orthorhombic GaAlAsSb (Pmc2_1) was studied in HSE06, where its formation enthalpy equals -0.4 eV/atom. Barium replacing rubidium in orthorhombic CsRb2MgBr5 (cesium rubidium magnesium bromide) (Immm) (1 out of 8) was studied in r2SCAN (remark: doubtful), where its energy of substitution equals 0.7 eV. Within r2SCAN+D3(BJ), a neutral S vacancy (site 5 of 7) in TaW3S7Te (P1) (24-atom cell) is found to have an average displacement of first-nearest-neighbor atoms away from the defect site of -0.037 Å and a maximum host-atom displacement of 0.050 Å. Within HSE06@PBE, an ultrathin sheet of trigonal SnO2 (tin oxide) (P-3m1) (layer number N = 1) is found to have a calculated direct gap E_g,dir of 4.973 eV. When SnO2 (P42/mnm) is measured, the band gap is 3.7 eV (n-type). Zn substituting for Cu in TaPtCu4 (F-43m) (1 in 16) was studied in HSE06, where its density of states within about 0.4 eV of the Fermi energy equals 0.321 states/eV per atom. Within r2SCAN+D3(BJ)+SOC, a sheet of GeSeTe (C2/m) (1 layer) is found to have a formation enthalpy of 0.0 eV/atom. A (1 0 0)-oriented surface of monoclinic Cs2SrPb2Se4 (cesium strontium lead selenide) (C2/m) (8.3 Å thick film) was studied in r2SCAN, where its electron affinity χ equals 2.7 eV. Within EAM (force field), monoclinic intermetallic Pd3PtNi6 (Pm) is found to have a transverse sound velocity v_t of the polycrystalline aggregate of 2.061 km s⁻¹ and a θ_D^el of 297.5 K. Within r2SCAN, the (1 1 0) tetragonal intermetallic VAu3 surface (P4/nmm) (4.4 Å thick film) is found to have a density of states within about 0.2 eV of the Fermi energy of 0.609 states/eV per atom. Within HSE06, a (11-20)-oriented surface of rhombohedral Rb2MnHgCl6 (rubidium manganese mercury chloride) (R-3) (10.9 Å thick film) (remark: not the ground state) is found to have a net spin moment of 0.5 μB/atom. Calcium replacing magnesium in triclinic MgGa2Se2Te2 (P1) (1 out of 5) was studied in HSE06 (remark: doubtful: it includes the strain energy of another functional's geometry), where its energy of substitution equals -0.9 eV. orthorhombic TiCoP (titanium cobalt phosphide) (Pnma) was studied in PBEsol, where its formation enthalpy equals -1.3 eV/atom. Within DD-r2SCANH, sodium replacing copper in 2H-ScCuO2 (P6_3/mmc) (1 out of 8) is found to have a calculated widest band gap in the vicinity of the Fermi level of 3.921 eV and a calculated HOMO-LUMO gap of 3.921 eV. In the lab, undoped ScCuO2 (3-layer polytype, R-3m) shows an optical gap of 3.88 eV (powder, UV-vis absorption spectra). Within HSE06, aluminum replacing tin (site 1 of 4) in orthorhombic intermetallic Ba2Ga3Sn5 (C222) (1 out of 15) is found to have a density of states within about 0.4 eV of the Fermi energy of 0.355 states/eV per atom. Within HSE06, tetragonal K2MnI5Cl (I4mm) is found to have a calculated E_g of 0.0 eV. the (0 1 0) monoclinic Ga4NP2As surface (Cm) (9.3 Å thick film) was studied in r2SCAN+D4, where its calculated E_g equals 1.3 eV.